Computed values

crystal & space group & experiment & method & remark & magnetic moment per atom [μB per atom] \\
\hline
MoBrF2 & Immm & - & r2SCAN+rVV10 & - & 0.75 \\
CeMo2O7 & P21/m & - & r2SCAN+U & - & 0.00 \\
CaNiC2 & P1 & - & GGA-PBE & - & 0.00 \\
Cs2AuO & Pnnm & - & r²SCAN & - & 0.00 \\
verneite (Na2Ca3Al2F14) & - & - & r2SCAN0 & - & 0.00 \\
KGdGeTe4 & P21 & - & r2SCAN+rVV10 & the magnetic order is undecided & 0.00 \\
PdPS & P21/c & - & HSEsol & - & 0.00 \\
Tb(OH)3 & P2/m & Tb(OH)3 (P63/m): saturation moment per atom 1.286 μB (single crystal, along c, saturation magnetization in fields up to 14 kG) & r²SCAN & 4f moments left out & 0.00 \\
Rb2NiO2 & I4/mmm & - & r²SCAN & - & 0.00 \\
HgMn3O6 & P2/m & - & r2SCAN+U & - & 0.93 \\
Mg2Ni4GaBi & P4/mmm & - & r²SCAN & - & 0.00 \\
Cs2EuF6 & I4/mmm & - & r²SCAN & - & 0.56 \\
RbUTeSe & R-3m & - & GGA-PBE & - & 0.75 \\
CeFe8Si4 & I4/mmm & - & r²SCAN & - & 1.41 \\
Ca2Fe2SbO8 & C2 & - & r²SCAN & - & 0.00 \\
CsRbAu2O2 & Fmm2 & - & r²SCAN & - & 0.00 \\
Ho4B2O9 & C2 & - & GGA-PBE & 4f moments left out & 0.00 \\
Ti3SiC2 & P63/mmc & - & r²SCAN & - & 0.00 \\
Ba2GaF7 & C2/m & - & r2SCAN+rVV10 & - & 0.00 \\
ErAu2 & I4/mmm & - & GGA-PBE & 4f moments left out & 0.00 \\
RbPbF3 & Pnma & - & GGA-PBE & - & 0.00 \\
CuNiCl3 & Cmc21 & - & r2SCAN+U & - & 0.00 \\
KCoCl3 & R-3c & - & r2SCAN+U & - & 0.00 \\
La2Pt2Sn & P4/mbm & - & GGA-PBE & - & 0.00 \\
KMgP & P63/mmc & - & r²SCAN & - & 0.00 \\
rock-salt CeN & - & - & GGA-PBE & - & 0.16 \\
Ba3WO6 & I4/m & - & HSE & - & 0.00 \\
NaPbF3 & Cmcm & - & r2SCAN+rVV10 & - & 0.00 \\
LiFeO2 & P41212 & - & r²SCAN & - & 0.00 \\
Li8Co3S8 & R3m & - & r²SCAN & the magnetic order is undecided & 0.00 \\
bcc Ba & - & - & r²SCAN & - & 0.00 \\
K2MgGe4 & Fddd & - & r²SCAN & - & 0.00 \\